Simulation summary

## Ba2AsBr [R-3m]
AM05 results
remark: doubtful: it includes the strain energy of another functional's geometry
formation enthalpy: -1.61 eV per atom

## Zn2In2As2SeS [Pm], under +1.12% shear between [100] and [010]
r2SCAN results
median energy of optical transitions: 4.695 eV
strain energy per atom: 0.184 meV atom⁻¹
shear stress: 0.205 GPa

## AgRa2ReO6 [Fm-3m]
PET-MAD-S 1.6 (machine-learned potential) results
remark: without LO-TO splitting
highest phonon wavenumber at q = 0 (without LO–TO splitting): 713 cm⁻¹

## AlGa3Sn4O14 [P1]
PBEsol results
m_h* (harmonic average over directions): 1.393 m₀

## Pd4Al3Ga3 [Pm], Pm ordering, 61% unlike pairs
r2SCAN results
calculated E_gap: 0.00 eV

## Ce3ZnN [P4/mmm]
r2SCAN results
mean atomic volume: 21.2 A^3/atom

## As2PTe3 [P-3m1]
r²SCAN+rVV10 results
calculated E_gap: 0.00 eV

## Ge10H16O5 [P1], at 2 GPa
HSE06+D3 results
mean atomic volume: 12.9 A^3/atom

## SnHfMoS6 [P3m1]
HSEsol+SOC results
calculated E_gap: 0.00 eV

## Ru7Al3 [C2/m]
PBEsol results
lowest Γ-point phonon frequency excluding acoustic modes (imaginary reported as negative): 51.77 cm⁻¹

## RuRh2Ga3 [P4/mmm]
PBEsol results
DOS near E_F (about ±0.2 eV): 0.305 states/eV per atom

## TiMnSe8 [P422]
MACE-MPA-0 (machine-learned potential) results
formation enthalpy: -0.36 eV per atom

## C28H24N2O4S4 [P-1], at 0.5 GPa
HLE16 results
m_e*: 2.47 m₀

## Y3FeMg5 [P-62m]
SevenNet-l3i5 (machine-learned potential) results
remark: not the ground state; doubtful: it relaxed to a cell whose proportions differ from the given one's by over 8%
formation enthalpy: 0.03 eV per atom

## Ta3Ru [Pm-3n]
r2SCAN results
B_0: 244 GPa

## Na3TeF [Pm-3m], biaxial ε_∥ = +0.5%, (001) plane
r2SCAN results
remark: doubtful
m_h* (harmonic average over directions): 0.824 m₀

## CaGe2O5 [P-1], +3% biaxial strain in the (010) plane
HSE06 results
mean atomic volume: 11.9 A^3/atom
measured: unstrained CaGe2O5 (P-1): volume = 11.35 Å³/atom (diffraction)

## sodium bismuth sulfide (NaBiS2) [I41/amd], uniaxial strain ε = +1% along [110]
MACE-MPA-0 (machine-learned potential) results
strain energy per atom: 0.512 meV atom⁻¹
σ (uniaxial, tension positive): 0.683 GPa

## MnNi2Al4 [R-3m]
r²SCAN+rVV10 results
remark: doubtful
formation enthalpy: -0.53 eV per atom

## In4AlP4Sb [R3m], uniaxial strain ε = -0.5% along [0001]
MACE-MPA-0 (machine-learned potential) results
strain energy per atom: 0.193 meV atom⁻¹
σ (uniaxial, tension positive): -0.460 GPa

## BaVMnP2 [I-4m2]
SevenNet-l3i5 (machine-learned potential) results
mean atomic volume: 19.3 A^3/atom

## C5H10CdN4O4S2 [P212121]
rVV10 results
remark: without LO-TO splitting
highest phonon wavenumber at q = 0 (without LO–TO splitting): 3441 cm⁻¹

## Ba2CuOsO6 [I4/m]
PBEsol results
net magnetization: 0.13 μ_B/atom

## La3Pt2O7 [I4/mmm]
HSE06 results
DOS near E_F (about ±0.4 eV): 0.095 states/eV per atom

## Al8N2AsP3Sb2 [C2]
r2SCAN results
mean atomic volume: 19.2 A^3/atom

## Sc2Rh4ZnAl [P4/mmm]
rSCAN results
remark: doubtful: it includes the strain energy of another functional's geometry
formation enthalpy: -1.00 eV per atom

## β-molybdenum diboride
HSE06 results
remark: doubtful: it includes the strain energy of another functional's geometry
formation enthalpy: -0.46 eV per atom
measured: MoB2 (hexagonal, P6/mmm): formation enthalpy = -96.2 kJ/mol (298 K)

## Al2PAs [R3m], -2.4% biaxial strain in the (10-10) plane, other dimensions held
GW (G0W0 from r²SCAN) results
calculated minimum direct band gap: 3.000 eV

## In2Al4N3P3 [Cm]
r2SCAN results
density ρ: 3.970 g/cc
mean distance to the closest neighbouring atom: 2.087 Å
unit-cell parameter a: 13.42 Å
lattice constant b: 3.574 Å
lattice parameter c: 8.560 Å
lattice parameter β (conventional cell): 105.7 deg

## Ta6CrOsRu4 [Immm], at 3 GPa
PBEsol results
calculated E_gap: 0.00 eV

## RhCo6 [C2/m], biaxial ε_∥ = +1.5%, (001) plane
PBEsol results
mean atomic volume: 11.2 A^3/atom

## Pb5Sn3 [P4/mmm]
PET-OMat-S (machine-learned potential) results
mean atomic volume: 30.6 A^3/atom